Computed values

Formula; Symmetry; Theory; E_form [eV per atom]; measured
In3Cu8Ca; R3m, #160; DFT-r2SCAN; -0.1; -
Zn2La2Ge; C2/m, #12; DFT-r2SCAN; -0.5; -
Ru2CeCP; Cmcm, #63; DFT-r2SCAN; -0.7; -
Ir2MgGe; Fm-3m, #225; DFT-r2SCAN; -0.3; -
LaPdGa2Al4; P4/mmm; DFT-r2SCAN; -0.7; -
TaTeO5; P1, #1; DFT-r2SCAN; -2.0; -
Zr3Ni4Ge2Si2; Immm; DFT-r2SCAN; -0.9; -
K2HgZn2Br6; P-1; r2SCAN+rVV10; -1.2; -
Cu6Pd6Sr; Immm, #71; DFT-r2SCAN; -0.2; -
Rh4Sn3Si; Pm; DFT-r2SCAN; -0.5; -
TiZnAl2; P4/mmm; DFT-r2SCAN; -0.4; TiZnAl2 (alloy, Pm-3m): formation enthalpy = -140 kJ/mol, or -0.3628 eV/atom (300 K, direct drop calorimetry)
NaLa(SO4)2·H2O; P3121, #152; DFT-r2SCAN; -2.0; -
Fe3MnTe4; Cm, #8; DFT-r2SCAN; -0.1; -
Ce5Ge3C; Pm, #6; DFT-r2SCAN; -0.7; -
GaPd4Ba2Ge3; P-4m2, #115; DFT-r2SCAN; -0.7; -
Ti4Am3YO12; P1, #1; r2SCAN+U; -3.4; -
Ga3Pd5; Pbam, #55; DFT-r2SCAN; -0.6; -
NbNiRh; Amm2; DFT-r2SCAN; -0.4; -
Ru4La3P4; Immm, #71; DFT-r2SCAN; -1.1; -
AlCrVC; P-3m1, #164; DFT-r2SCAN; -0.3; -
OsAgCsCl6; C2, #5; r2SCAN+rVV10; -1.0; -
BaCoOsO6; P312; r2SCAN+U; -1.7; -
Ag15Pt; P-6m2, #187; DFT-r2SCAN; 0.0; -
Pd2Mg3Si; C2/m, #12; DFT-r2SCAN; -0.5; -